{"compound": "MnFe3Al6", "space_group": "Amm2", "method": "r2SCAN", "remark": "doubtful", "cell volume per atom [Å³/atom]": 12.8}
{"compound": "PtAu3", "space_group": "Pmm2", "method": "LDA", "cell volume per atom [Å³/atom]": 16.2}
{"compound": "V2Al", "space_group": "I4/mmm", "method": "r2SCAN", "cell volume per atom [Å³/atom]": 14.0}
{"compound": "La2CoNiO6", "space_group": "R-3", "method": "r²SCAN+rVV10", "cell volume per atom [Å³/atom]": 11.2}
{"compound": "Ga2AlBSb4", "space_group": "P3m1", "method": "PBEsol", "cell volume per atom [Å³/atom]": 25.9}
{"compound": "InGaSe2", "space_group": "C2/c", "method": "MACE-MPA-0 (machine-learned potential)", "cell volume per atom [Å³/atom]": 28.3}
{"compound": "Zr6PtIn", "space_group": "Pm-3", "method": "LDA", "cell volume per atom [Å³/atom]": 19.8}
{"compound": "HfZr2Cu", "space_group": "P4/mmm", "system": "+0.8% biaxial strain in the (001) plane", "method": "optB88-vdW", "cell volume per atom [Å³/atom]": 20.0}
{"compound": "Zn2FeH6", "space_group": "Fm-3m", "method": "PBEsol", "cell volume per atom [Å³/atom]": 6.5}
{"compound": "CsRbK2I4", "space_group": "P2/m", "method": "HSE06", "cell volume per atom [Å³/atom]": 50.5}
{"compound": "SnGe3", "space_group": "P3m1", "method": "GFN1-xTB (tight binding)", "cell volume per atom [Å³/atom]": 26.1}
{"compound": "Heusler MnPd2In", "method": "HSE06", "cell volume per atom [Å³/atom]": 16.5}
{"compound": "Ag2ZnSiSSe3", "space_group": "Cm", "system": "-1.6% biaxial strain in the (100) plane", "method": "PET-OMAD-S (machine-learned potential)", "cell volume per atom [Å³/atom]": 22.2}
{"compound": "magnesium hexafluorostannate (MgSnF6)", "space_group": "P312", "method": "LDA", "cell volume per atom [Å³/atom]": 11.9}
{"compound": "MgCd5Se4Te2", "space_group": "P31m", "method": "r2SCAN", "cell volume per atom [Å³/atom]": 30.4}
{"compound": "SrZn5", "space_group": "P6/mmm", "measured": "SrZn5 (Pnma): volume 19.59 Å³/atom (diffraction)", "method": "vdW-DF2", "cell volume per atom [Å³/atom]": 21.7}
{"compound": "Ti6Ga2C", "space_group": "P4/mmm", "system": "-2% uniaxial strain along [001]", "method": "PET-MAD-S 1.6 (machine-learned potential)", "cell volume per atom [Å³/atom]": 14.9}
{"compound": "Th4Si3GeSe4", "space_group": "C2/m", "method": "HISS", "cell volume per atom [Å³/atom]": 23.5}
{"compound": "AuAg3", "space_group": "I4/mmm", "system": "-2% biaxial strain in the (001) plane", "method": "r2SCAN", "cell volume per atom [Å³/atom]": 17.1}
{"compound": "Al6PAs4Sb", "space_group": "Pmm2", "method": "GFN1-xTB (tight binding)", "cell volume per atom [Å³/atom]": 22.2}
{"compound": "B2NAs", "space_group": "P-4m2", "system": "+1.6% uniaxial strain along [001]", "method": "GFN1-xTB (tight binding)", "cell volume per atom [Å³/atom]": 9.6}
{"compound": "Li2YBiTe4", "space_group": "P2/m", "method": "r²SCAN+D3(BJ)+SOC", "cell volume per atom [Å³/atom]": 28.7}
{"compound": "SnMgSe2", "space_group": "P6_3mc", "method": "LDA", "cell volume per atom [Å³/atom]": 26.8}
{"compound": "Zr2N", "space_group": "I4_1/amd", "system": "+3% biaxial strain in the (001) plane", "method": "r2SCAN", "cell volume per atom [Å³/atom]": 17.0}